Computed values

Formula	Space group	Case	Theory	Result	measured
tetragonal ScNaO2	I4_1/amd, #141	-	r2SCANh	computed smallest direct gap 4.982 eV	-
orthorhombic ordered In0.2Al0.8As0.8Sb0.2	Imm2, #44	-	HSE06 hybrid DFT	computed smallest direct gap 1.615 eV	-
magnesium metagermanate ilmenite	-	-	HSE06+D3(BJ)	computed smallest direct gap 5.739 eV	MgGeO3 (Pbca): optical gap = 5.68 eV (polycrystal, 295 K, diffuse reflectance)
tetragonal magnesium germanium nitride	I-42d, #122	biaxial ε_∥ = -3.6%, (110) plane	AK13	computed smallest direct gap 3.999 eV	MgGeN2 (Pna21): band gap = 4.28 eV (film, optical transmittance)
KF	Fm-3m	+1.6% biaxial strain in the (111) plane, other dimensions held	DD-RSH-CAM	computed smallest direct gap 12.36 eV	unstrained KF (rocksalt, Fm-3m): band gap = 10.7 eV
orthorhombic ordered Ge0.6Si0.4	Imm2, #44	-	TASK	computed smallest direct gap 0.845 eV	-
CN	Pnnm	+1% uniaxial strain along [010]	B3LYP	computed smallest direct gap 6.489 eV; energy relative to the unstrained cell 0.923 meV/atom; uniaxial stress, positive in tension 4.745 GPa	-
Li5InO4	C2/m	-	LC-ωPBE	computed smallest direct gap 9.183 eV	-
tetragonal Ga2CuLiSe4	I-4, #82	ε = +1.5% along [110], all other strain components zero	DFT (PBEsol)	computed smallest direct gap 0.862 eV	-
white P	P-1	at 1.5 GPa	rVV10	computed smallest direct gap 2.387 eV	P (fibrous red phosphorus, P-1) at ambient pressure: band gap = 1.9 eV
trigonal Al4GaInP6	P3m1, #156	biaxial ε_∥ = -3%, (0001) plane	PBEsol+SOC	computed smallest direct gap 1.536 eV	-
rhombohedral ZnHg6S2Se5	R3m, #160	-	PBE0	computed smallest direct gap 0.645 eV	-
orthorhombic Cd2MgS2Se	Imm2, #44	at a pressure of 2 GPa	MN12-SX	computed smallest direct gap 2.424 eV	-
trigonal Bi2Sr2Ba	P-3m1, #164	in the BaSr2Sb2 lattice	B1WC	computed smallest direct gap 1.194 eV	-
tetragonal CdAgPO4	I-4, #82	-	evGW0@r2SCAN	computed smallest direct gap 4.696 eV	-
trigonal ordered LiBa0.5Sr0.5As	P-3m1, #164	-	DFT-LDA	computed smallest direct gap 0.909 eV	-
RbYIn2F6	R3	-	TASK	computed smallest direct gap 5.480 eV	-
orthorhombic PtPd2Cs2Se4	Fmmm, #69	biaxial ε_∥ = -1.5%, (010) plane	PBE0	computed smallest direct gap 2.711 eV	-
monoclinic PdCsI3	C2/m, #12	-	r2SCAN meta-GGA	computed smallest direct gap 1.276 eV	-
tetragonal Cu2BaO2	I4_1/amd, #141	sheared by +4.5% between the [001] and [100] axes	HSE06 hybrid DFT	computed smallest direct gap 2.555 eV	-
YNiSb	F-43m	-	HSE06 hybrid DFT	computed smallest direct gap 1.633 eV	-
trigonal Mg2Ag2Sr3P4	P-3m1, #164	-	SCAN0	computed smallest direct gap 2.288 eV	-
SnGe2Si5	R3m	-	HSEsol	computed smallest direct gap 0.859 eV	-
orthorhombic SnWO4	Pnna, #52	biaxial ε_∥ = +0.5%, (001) plane	DD-r2SCANH	computed smallest direct gap 2.786 eV	unstrained SnWO4 (β, cubic, P213): band gap = 2.6 eV